Simulation summary

1. monoclinic ordered In0.75Ga0.25As0.5Sb0.5 in No. 8, +2.4% biaxial strain in the (010) plane: DFT (LDA) atomic volume 30.1 Å³/atom
2. trigonal WAlN2 in No. 156, -1.2% biaxial strain in the (0001) plane: PET-OMAD-S (machine-learned potential) E_strain 4.527 meV/atom, mean in-plane stress (negative in compression) -5.102 GPa
3. monoclinic ordered CdS0.625Se0.375 in No. 6, +1% uniaxial strain along [001], other dimensions held: HSE06@PBE calculated direct gap E_g,dir 1.737 eV
4. PbTiO3 in Pm-3m, on the lattice of PbHfO3: GW (G0W0@PBE) calculated bandgap 2.64 eV
5. hexagonal Pt2Ge in No. 194: revPBE (remark: doubtful: it includes the strain energy of another functional's geometry) enthalpy of formation -0.19 eV atom⁻¹
6. NdLaTe6, sheet: DFT (PBEsol) magnetic moment per atom 0.38 μ_B/atom
7. tetragonal Hf2N2O in No. 139: DFT (LDA) calculated bandgap 1.78 eV
8. triclinic NaBH8O7 in No. 2, -1% biaxial strain in the (001) plane: PBE+D3(BJ) calculated bandgap 4.00 eV
9. orthorhombic TiTaAl2 in No. 47, at 3 GPa: DFT (PBEsol) (remark: without LO-TO splitting) highest phonon wavenumber at q = 0 (without LO–TO splitting) 332 cm^-1
10. orthorhombic TiWO4 in No. 65, +2.4% biaxial strain in the (001) plane: revPBE density of states within about 0.2 eV of the Fermi energy 0.634 states/eV per atom
11. monoclinic ordered Hf0.5Ti0.5WO4 in No. 6, -3% uniaxial strain along [010]: DFT (PBEsol) density of states within about 0.4 eV of the Fermi energy 0.332 states/eV per atom, E_strain 10.44 meV/atom, uniaxial normal stress (compression negative) -9.784 GPa
12. cubic CsPbBr3 in Pm-3m, +3% shear strain between [110] and [001]: DFT (PBEsol) calculated direct gap E_g,dir 1.399 eV
13. monoclinic ReMoN2O2 in No. 7: DFT (LDA) density of states within about 0.4 eV of the Fermi energy 0.326 states/eV per atom
14. AuCl, sheet, on the lattice of AuBr: PBE0@PBE ionization potential 6.82 eV
15. trigonal HfS2 (hafnium disulfide) in No. 164, on the lattice of HfSe2: hybrid DFT (HSE06) calculated bandgap 2.13 eV [measured: unstrained HfS2 (1T, CdI2-type, P-3m1): band gap 1.99 eV (300 K, optical absorption)]
16. tetragonal AuCuFe2Sb2 in No. 115: MACE-MPA-0 (machine-learned potential) atomic volume 17.0 Å³/atom
17. cubic Fe3Al (triiron aluminide) in No. 225, at 2.5 GPa: MEAM (force field) minimum optical phonon frequency ω_min at the Γ point (imaginary modes negative) 238.5 cm^-1
18. trigonal VReS3Te in No. 156: DFT (r2SCAN) magnetic moment per atom 0.24 μ_B/atom
19. ZrVGe4 in F222: WC (remark: doubtful: it includes the strain energy of another functional's geometry) enthalpy of formation -0.39 eV atom⁻¹
20. cubic perovskite calcium stannate: DFT (PBE) bulk modulus B_0 148 GPa [measured: CaSnO3 (Pnma): bulk modulus 162.6 GPa (single crystal, single-crystal X-ray diffraction under pressure)]
21. Ta2Nb2WC5 in R-3m, +2% biaxial strain in the (0001) plane, other dimensions held: DFT (r2SCAN) E_strain 20.26 meV/atom, mean in-plane stress (negative in compression) 14.31 GPa
22. monoclinic Mn2SnMoO7 in No. 8, +2% biaxial strain in the (001) plane, other dimensions held: MACE-MPA-0 (machine-learned potential) (remark: doubtful: it relaxed to a cell whose proportions differ from the given one's by over 8%) E_strain 7.619 meV/atom, mean in-plane stress (negative in compression) 3.895 GPa
23. La2ZnNbO6 in P4/mmm: PET-OMat-S (machine-learned potential) atomic volume 13.3 Å³/atom
24. PbSi2C3 in I-4m2: mBJ calculated direct gap E_g,dir 1.785 eV